formula  symmetry  system  theory  calculated energy gap [eV]  measured
scandium nitride  P6_3mc  on the lattice of GaN  AM05  2.77  unstrained ScN (Fm-3m): band gap 0.9 eV
AlB3N3As  Pmm2  on the lattice of AlB3N3P  DFT (LDA)  0.56  -
TaNbS5  Imma  -  DFT-PBEsol  0.00  -
D023 Pd3In  -  started as I4/mmm (form 1)  DFT-r2SCAN  0.00  -
Al2PAs  R3m  on the lattice of Ga2PAs  B3LYP  2.68  -
CdHgZnS3  P3m1  -3.6% biaxial strain in the (0001) plane  GW (G0W0 from PBE)  0.93  -
Al4P3As  R3m  -  HSEsol  1.95  -
CaTiO3  P4mm  on the lattice of PbTiO3  PBE0  4.71  unstrained CaTiO3 (Pnma): band gap 3.3 eV (powder, diffuse reflectance)
Nb2Se3Te  P3m1  at 4 GPa  rev-vdW-DF2  0.00  -
Ge3SiO8  Pmmm  -  DFT-PBEsol  2.35  -
1T-platinum diselenide  P-3m1  -  HSE03  0.00  PtSe2 (1T, P-3m1): band gap 0.62 eV (film, bilayer, scanning tunneling spectroscopy)
Mo3WS8  Imm2  -  PBE+D3(BJ)  0.80  -
PbMgSSe  P3m1  at 2 GPa  HSE06@PBE  1.66  -
wurtzite tin carbide  -  -  GW (G0W0 from PBE)  1.53  -
Na2ClBr  R-3m  +2% biaxial strain in the (10-10) plane  PBE0@PBE  5.92  -
B7N4P3  R3m  +1.5% biaxial strain in the (0001) plane, other dimensions held  DFT-r2SCAN  0.00  -